| Formula | Symmetry | Case | Theory | Remark | Static dielectric constant | experiment |
|---|---|---|---|---|---|---|
| Zn2SiO4-III | #62 | biaxially strained by +1% in the (010) plane | DFT-r2SCAN | - | 6.4 | unstrained Zn2SiO4 (willemite, R-3): static permittivity = 6.6 (ceramic, millimetre-wave frequency) |
| Mg2Zn2SSe3 | P3m1 | - | DFT-r2SCAN | - | 8.2 | - |
| SrO2 | #63 | biaxially strained by -1% in the (001) plane | r2SCAN+D3(BJ) | - | 6.3 | - |
| TaBiO5 | #15 | - | r2SCAN+D3(BJ) | - | 9.3 | - |
| KSc2BiO6 | R3 | at 8 GPa | DFT-PBEsol | - | 13.7 | - |
| RbCl2 | #139 | lattice parameters set to CsCl2 values | DFT-PBEsol | - | 10.1 | - |
| LaY2LuO6 | #156 | biaxially strained by -1% in the (0001) plane | DFT-r2SCAN | - | 20.3 | - |
| SrPdH6 | #166 | uniaxially strained by -0.75% along [0001] | DFT-PBEsol | - | 14.0 | - |
| NaAgF6 | #148 | - | DFT-PBEsol | - | 4.5 | - |
| CdZn5SSe5 | #6 | - | DFT-r2SCAN | - | 9.5 | - |
| BaY2ZnSe5 | #140 | lattice parameters set to BaLa2ZnSe5 values | DFT-PBEsol | doubtful | 34.1 | - |
| Ba2CaO3 | #15 | +2.4% [001]/[010] shear strain | DFT-r2SCAN | - | 22.5 | - |
| alpha-cristobalite GeO2 | - | uniaxially strained by +0.75% along [100] | DFT-r2SCAN | - | 5.3 | unstrained GeO2 (P42/mnm): static permittivity = 14.5 (single crystal, in the basal plane, infrared reflectance) |
| Mg6SO3Se2 | #1 | biaxially strained by +2% in the (100) plane | DFT-PBEsol | - | 9.2 | - |
| SrCaI2Br2 | #2 | - | DFT-PBEsol | - | 8.0 | - |
| LiAgTa2O6 | #146 | - | r2SCAN+D3(BJ)-ATM | - | 52.7 | - |
| Cu2CdSiS4 | #31 | uniaxially strained by -1.5% along [010] | DFT-PBEsol | doubtful | 10.2 | - |
| GeF3 | #225 | - | DFT-r2SCAN | - | 20.7 | - |
| BeZn3Te4 | #121 | biaxially strained by +1% in the (001) plane | DFT-PBEsol | - | 10.9 | - |
| BeZnTeS | #8 | - | DFT-PBEsol | - | 10.0 | - |
| PbSiS4 | #82 | - | DFT-PBEsol | doubtful | 13.6 | - |
| PtPbF6 | #148 | - | DFT-PBEsol | - | 8.7 | - |
| CaAl2O4 | #11 | - | DFT-PBEsol | - | 10.5 | - |
| LaCN2Br | #11 | - | DFT-r2SCAN | - | 14.2 | - |